At the DFT-LDA level, a neutral monovacancy (site 1 of 2) in monoclinic C (carbon) (C2/m) (periodic cell with 36 atoms) (remark: doubtful: the moment doesn't fit the electron count, so bands are partly filled on this k-mesh) shows a net magnetic moment of the simulation cell (spin only) of 0.966 μ_B and a largest atomic spin magnetic moment of 0.245 μ_B.

At the DFT (PBE) level, the (11-20) facet of rhombohedral Al5P3Sb2 (R3m) (slab thickness = 4.1 Å) shows an ionization energy of 5.6 eV.

According to DFT (PBE), rhombohedral AlTa (R-3m) has an a of 2.922 Å, a c of 14.07 Å, a volumetric mass density of 9.955 g/cc, an average nearest-neighbor distance ⟨d_NN⟩ of 2.889 Å and a closest atom–atom distance of 2.889 Å.

According to DFT (PBE), a Cr substitutional on Mn (site 1 of 2) in rhombohedral Mn2BiSbO6 (R3) (1-in-6 replacement) has a substitution energy E_sub of -0.5 eV.

At the DFT (PBEsol) level, GaVGe2 (P3m1) shows a softest optical mode frequency at q = 0 (negative if unstable) of -36.68 cm⁻¹.

According to DFT (PBE), a Zn substitutional on Al in orthorhombic BiAlAg6 (Pmm2) (1-in-4 replacement) has an a of 4.715 Å, a cell parameter along the b axis of 6.481 Å, a c of 5.041 Å, an average bond length at the dopant site (12 nearest neighbors) of 2.956 Å and a change in cell volume per atom of -0.144 %.

According to DFT-LDA, Fe3Al (Fm-3m) has a net magnetic moment μ of 1.4 μ_B/atom. In the lab, it shows a saturation moment per atom of 1.3 μB.

At the DFT (PBEsol) level, rhombohedral AlGaIn3As5 (R3m) shows a softest optical mode frequency at q = 0 (negative if unstable) of 33.27 cm⁻¹.

According to DFT-LDA, the (001) facet of tetragonal magnesium fluoride (slab thickness = 7.5 Å) has a calculated direct band gap of 6.007 eV. Experiment gives bulk MgF2 (P42/mnm) a band gap of 12.0 eV.

At the DFT (PBEsol) level, a neutral N vacancy (site 6 of 6) in Ga5AlN6 (Cm) (24-atom cell) shows an average outward movement of the atoms coordinating the defect site of -0.069 Å and a largest displacement of a host atom of 0.092 Å.

At the AM05 level, the (100) facet of tetragonal BeLiAs (P4/nmm) (slab thickness = 7.5 Å) shows a calculated energy gap of 1.3 eV.

According to r2SCAN meta-GGA, YInSi2O7 (C2) (remark: doubtful: it includes the strain energy of another functional's geometry) has an E_f of -3.0 eV atom⁻¹.

According to WC, Zr3Cu4Si2 (P-62m) has an average DOS within approximately ±0.4 eV of the Fermi level of 0.396 states/eV per atom.

At the DFT (PBE) level, a neutral Si vacancy in alpha-cristobalite SiO2 (P41212) (24-atom cell, Si-rich) (remark: doubtful) shows a ΔE_f of 15.4 eV.

According to GLLB-SC, a sheet of rhombohedral InSe (indium monoselenide) (R3m) (thickness of 3 layers) has a calculated energy gap of 1.6 eV. Experimentally, InSe (gamma, layered, R3m) has an optical gap of 1.9 eV (few layers, 2 layers, photoluminescence).

At the vdW-DF-cx level, tetragonal CdMgGe2P4 (I-4) shows a bulk modulus of 64 GPa.

At the DFT (PBEsol) level, orthorhombic NiPtV (Imm2) shows an E_f of -0.5 eV atom⁻¹.

At the DFT (PBE) level, rock-salt lead(II) selenide (Fm-3m) shows a V/N of 30 Å³/atom. As measured, it has a volume of 28.45 Å³/atom (120 K, diffraction).

According to DFT (PBEsol), the (010) facet of orthorhombic Mo2WNb (Cmmm) (slab thickness = 4.5 Å) has a γ_surf of 3.0 J/m2.

At the EAM (force field) level, D03 Ta3W (Fm-3m) shows a bulk modulus of 218 GPa.

According to PBEsol+D3(BJ), Cd4Se3S (P-43m) has a V/N of 26 Å³/atom.

According to DFT (PBEsol), the (110) facet of tetragonal CoFeO2 (P4/mmm) (slab thickness = 8.5 Å) (remark: not the ground state) has an average nearest-neighbor distance ⟨d_NN⟩ of 2.058 Å, a slab thickness d between the centres of the outermost atoms of 6.573 Å and a closest atom–atom distance of 2.024 Å.

According to DFT (PBEsol), a sheet of GaSe (gallium(II) selenide) has an ionization energy of 5.8 eV.

According to BLYP, a (110) film of InP (indium(III) phosphide) (thickness ~8 Å, As replacing the outermost P atoms) has a calculated energy gap of 1.1 eV.